First-principles data

- MgAl2 (Cmmm, No. 65): PET-OMat-S (machine-learned potential) volume 18.3 Å³ per atom
- ZrTiNbN3 (Imm2): MACE-MPA-0 (machine-learned potential) volume 11.0 Å³ per atom
- Sc2InN3 (P-3m1, No. 164): GGA-PBE volume 12.0 Å³ per atom
- LaFePtSi2 (I-4m2, No. 119): GGA-PBE volume 17.2 Å³ per atom
- BaZrAl4Si3Ge (Pm, No. 6): GGA-PBE volume 21.3 Å³ per atom
- WMoO6 (Pm): rVV10 volume 12.9 Å³ per atom
- ZnCdHg10Te12 (P1, No. 1): rev-vdW-DF2 volume 31.6 Å³ per atom
- beta-GaS (P63/mmc): LDA volume 20.6 Å³ per atom [experimental value: volume 21.57 Å³/atom (diffraction)]
- CeNi2GaAs (I4mm): GGA-PBEsol volume 16.0 Å³ per atom
- ordered Cd0.25Hg0.5Zn0.25S0.5Se0.5 (Pmm2, No. 25): PET-OMAD-S (machine-learned potential) volume 25.1 Å³ per atom
- MnFeSe2 (P-4m2): rev-vdW-DF2 volume 18.1 Å³ per atom
- rock-salt InN (Fm-3m, No. 225): GGA-PBEsol volume 12.5 Å³ per atom [experimental value: InN (P63mc): volume 15.39 Å³/atom (diffraction)]
- AgCu3O2 (R-3m, No. 166): GGA-PBEsol volume 13.8 Å³ per atom
- alpha-Ga2O3 (R-3c, No. 167): GGA-PBEsol volume 9.7 Å³ per atom [experimental value: Ga2O3 (C2/m): volume 10.44 Å³/atom (273 K, diffraction)]
- delafossite CuRhO2 (R-3m, No. 166): PET-OMAD-S (machine-learned potential) volume 11.5 Å³ per atom [experimental value: volume 11.71 Å³/atom (diffraction)]
- Mg3CdHg5Zn3S12 (P31m, No. 157): GGA-PBEsol volume 23.1 Å³ per atom